BiCuP2Se6 (R-3): theory against experiment

Volume: calculated: r²SCAN+rVV10 25.19 Å³/atom | lab: 24.65 Å³/atom (293 K, diffraction)